Computed values

- monoclinic AlBN2 (Cm, monoclinic), ε_biax = -0.5% in the (001) plane: PW91 (remark: doubtful) hole mass (harmonic mean over directions) 0.950 m_e
- orthorhombic Nb2O5 (Cmmm, orthorhombic), under uniaxial strain of +1.6% in the [100] direction, other dimensions fixed: HSE06@PBE calculated smallest direct gap 4.030 eV; vs experiment: unstrained Nb2O5 (orthorhombic T-phase, Pbam): band gap 3.42 eV (powder, UV-vis spectroscopy)
- monoclinic Cd2SeTe (Cm, monoclinic): PBEsol volume 24.6 Å³/atom
- monoclinic Cd3SnSe2Te2 (Pm, monoclinic): r2SCAN+rVV10 volume 26.1 Å³/atom
- tetragonal CdSnCs2I6 (P4/m, tetragonal): PET-OMat-S (machine-learned potential) lowest optical phonon at the zone centre (negative if imaginary) -46.40 cm⁻¹
- rhombohedral Sn2Co3S2 (R-3m, rhombohedral), (0001)-layered antiferromagnetic order: vdW-DF-cx calculated band gap 0.00 eV; vs experiment: Sn2Co3S2 (R-3m): band gap 0 eV (a metal, no gap)
- hexagonal ZrBaS3 (P63/mmc, hexagonal), lattice parameters set to BaZrSe3 values: PBE mean distance to the nearest neighbour 2.795 Å, mean distance from the S site to its 2 nearest neighbours 2.590 Å
- orthorhombic GaYBa2Te5 (Cmc21, orthorhombic), uniaxial [001] strain of -3.6%: HSE06@PBE calculated band gap 0.87 eV; vs experiment: unstrained GaYBa2Te5 (Cmc21): band gap 1.08 eV (powder, diffuse reflectance)
- hexagonal BiCuTi (P63/mmc, hexagonal): PBE volume 18.7 Å³/atom
- trigonal Ta2HfCN2 (P3m1, trigonal): PET-OMAD-S (machine-learned potential) bulk modulus 276 GPa
- tetragonal NbBiBa2O6 (P4/mmm, tetragonal): PBE elastic constant C33 208.8 GPa, elastic constant C44 41.14 GPa
- Ca2HfPbO6 (P4/mmm): MACE-MPA-0 (machine-learned potential) formation energy -2.49 eV/atom